Calculated properties

Compound	Space group	System	Method	Remark	Electron work function [eV]	observed
LaYInGa	P4mm	(110)-oriented surface, thickness t = 13.0 Å	optPBE-vdW	-	3.6	-
Rh3Pt	I4/mmm	(100)-oriented surface, thickness t = 7.6 Å	HISS	-	5.5	-
FrAlGe	P4/nmm	(101)-oriented surface, thickness t = 7.9 Å	DFT-HSE06	-	1.8	-
1T-PdSe2	-	(11-20)-oriented surface, thickness t = 3.8 Å	r2SCAN+rVV10	-	4.6	PdSe2 (puckered pentagonal layered, Pbca): work function 4.88 eV (film, 20 layers, Kelvin probe force microscopy)
Ti2NbSn	Ama2	(110)-oriented surface, thickness t = 10.7 Å	r2SCAN+D3(BJ)	-	3.9	-
PdZrSb2	-	(100) surface slab, ~8 Å thick, indexed on the ordered crystal's axes, outermost Sb replaced by Bi	DFT-HSE06	doubtful	4.1	-
TiV3	P4/nmm	(100)-oriented surface, thickness t = 8.9 Å	DFT-r2SCAN	-	3.5	-
Ta2InSe2S2	Imm2	(100)-oriented surface, thickness t = 5.1 Å	DFT-HSE06	doubtful	4.5	-
CrMnSe4	P2/m	ultrathin sheet, 2 layers thick	optB86b-vdW	-	5.6	-
RhAuIn4	-	(101) film, about 7 Å thick ({111} on the underlying cubic axes), with Tl for the outermost In	v2-sregTM	-	4.0	-
Ru2PtAg	R3m	(11-20)-oriented surface, thickness t = 6.8 Å	r2SCAN+SOC	-	4.5	-
Hf5Pd3	P4/mmm	(110)-oriented surface, thickness t = 11.4 Å	MVS	-	3.9	-
SrCuO4	P-1	(001)-oriented surface, thickness t = 18.4 Å	DFT-PBEsol	-	4.9	-
Pt5PdZn4	P4/mmm	(110)-oriented surface, thickness t = 7.9 Å	DFT-r2SCAN	-	5.0	-
PtNi2Ga	I-4m2	(100)-oriented surface, thickness t = 5.6 Å	DFT-PBEsol	-	5.0	-
Ta2Nb5	R-3m	(0001)-oriented surface, thickness t = 13.3 Å	DFT-PBEsol	-	3.9	-
MgIn6Sn2	P-3m1	(10-11) surface, 8.2 Å film	DFT-HSE06	-	3.9	-
triclinic IrTe2	P-1	(100)-oriented surface, thickness t = 9.1 Å	DFT-r2SCAN	-	4.9	IrTe2 (P-3m1): work function 5.3 eV (single crystal, (001) face, 298 K, photoemission secondary-electron edge)
La5NS4	I4/mmm	(100)-oriented surface, thickness t = 8.1 Å	DFT-r2SCAN	-	2.6	-
TiPtAuCu	I-4m2	(100) surface, 5.8 Å film	r2SCAN+SOC	-	4.9	-
Sc4GaAlN2	P-6m2	(11-20)-oriented surface, thickness t = 4.8 Å	DFT-PBEsol	-	3.2	-
PtSi	-	(101) film, about 8 Å thick	BEEF-vdW	-	4.9	-
V3Au2	I4/mmm	(110)-oriented surface, thickness t = 4.3 Å	r2SCAN+SOC	-	4.6	-
U2Cu4As5	I4/mmm	(101)-oriented surface, thickness t = 7.8 Å	DFT-PBEsol	-	4.5	-